Calculated properties

MACE-MPA-0 (machine-learned potential) predicts that TiCu5 in Cmmm, orthorhombic has a V/N of 13 Å^3/atom.
SevenNet-0 (machine-learned potential) predicts that Ti10VCr in P-62m, hexagonal (1/1 SL) has a V/N of 17 Å^3/atom.
HSE06+D3(BJ) predicts that 1T-tantalum disulphide in P-3m1, trigonal has a V/N of 18 Å^3/atom. Measurements on TaS2 (Fmm2) find a volume of 35.06 Å³/atom (diffraction).
DFT-r2SCAN predicts that Ru3Ir in P63/mmc, hexagonal has a V/N of 14 Å^3/atom.
DFT-PBEsol gives CsAuSeS in P2/m, monoclinic (4/4 SL) a V/N of 30 Å^3/atom.
DFT-r2SCAN predicts that Sn3Pb3Se2Te4 in Pm, monoclinic has a V/N of 32 Å^3/atom.
HSE12s predicts that Pt2B in P4/mmm, tetragonal has a V/N of 13 Å^3/atom.
MACE-MPA-0 (machine-learned potential) gives triiron nitride in P6322, hexagonal a V/N of 10 Å^3/atom. In experiments on it, the volume is 10.58 Å³/atom (diffraction).
DFT-PBEsol gives IrRhCo8 in P21/m, monoclinic (2/2 SL) a V/N of 11 Å^3/atom.
rigid-ion Morse (force field) predicts that CaMgSn2O6 in C2/m, monoclinic (2/2 SL) has a V/N of 12 Å^3/atom.
DFT-PBEsol gives ordered PbSe0.5S0.5 in P4/nmm, tetragonal (2/2 SL) a V/N of 27 Å^3/atom.
PET-MAD-S 1.6 (machine-learned potential) predicts that Pd3CuAgSb in Pmma, orthorhombic (2/2 SL) has a V/N of 16 Å^3/atom.
DFT-PBEsol predicts that ordered Sr0.5Ca0.5O in R-3m, rhombohedral (2/2 SL) has a V/N of 15 Å^3/atom.
DFT-HSE06 gives half-Heusler TmPdSb a V/N of 23 Å^3/atom.
r2SCAN+D3(BJ) predicts that TiV3 in P4/nmm, tetragonal has a V/N of 14 Å^3/atom.
DFT-PBEsol gives AlGaTe3 in Pmm2, orthorhombic (2/2 SL) a V/N of 35 Å^3/atom.
DFT-r2SCAN gives Al2PBi in R-3m, rhombohedral a V/N of 21 Å^3/atom.
DFT-PBEsol gives VRu3 in Pm-3m, cubic a V/N of 13 Å^3/atom.
PET-OMat-S (machine-learned potential) predicts that MnCo3Ga4 in P4/mmm, tetragonal has a V/N of 12 Å^3/atom.
DFT-PBEsol gives MoNi3 in P63/mmc a V/N of 11 Å^3/atom. When MoNi3 (Pmmn) is measured, the volume is 11.90 Å³/atom (diffraction).
DFT-HSE06 gives Cu3Ag3Al2 in P21/m, monoclinic (2/2 SL) a V/N of 15 Å^3/atom.
DFT-r2SCAN predicts that Zr8Rh2FeNi in P422, tetragonal (1/1 SL) has a V/N of 19 Å^3/atom.
PET-OMat-S (machine-learned potential) gives Hf2RhAu3 in P4mm, tetragonal a V/N of 18 Å^3/atom.
DFT-HSE06 predicts that CsRbBr2Cl4 in P-3m1, trigonal (3/3 SL) has a V/N of 34 Å^3/atom.